DFT results

We ran HSEsol on LuInB2O6 [R-3, #148] (at the lattice parameters of LuGaB2O6) and found that its computed minimum direct band gap is 6.935 eV.
We ran HSE06 hybrid DFT on MgTe [P42/mnm] (at 2 GPa) and found that its computed minimum direct band gap is 3.467 eV. In experiments on MgTe (F-43m) at ambient pressure, the band gap is 3.5 eV (quoted in the Experimental column of Table 1).
We ran DD-PBE0 on InGa3As4 [I-42m] (at 1.5 GPa) and found that its computed minimum direct band gap is 0.709 eV. Experiment gives In0.25Ga0.75As (alloy, F-43m) a band gap of 1.18 eV (film, strained on GaAs, optical measurement).
When LiCa2AgF6 [R3, #146] is calculated with PBEsol0+SOC, the computed minimum direct band gap is 5.837 eV.
We ran r2SCAN meta-GGA on Li2TlAsI6 [R-3, #148] and found that its computed minimum direct band gap is 2.196 eV.
When CuInBr4 [I-4, #82] is calculated with LAK, the computed minimum direct band gap is 1.563 eV.
We ran M11-L on AuCoTe2 [P63/mmc, #194] and found that its computed minimum direct band gap is 1.527 eV.
When ordered In0.5Al0.5N [R-3m, #166] (external pressure of 10 GPa) is calculated with r2SCAN-L, the computed minimum direct band gap is 2.960 eV. Experiment gives In0.5Al0.5N (alloy, wurtzite, P63mc) an optical gap of 2.56 eV (film, sputtered on sapphire, degenerate n-type 10^20-10^21 cm-3, Burstein-Moss shifted).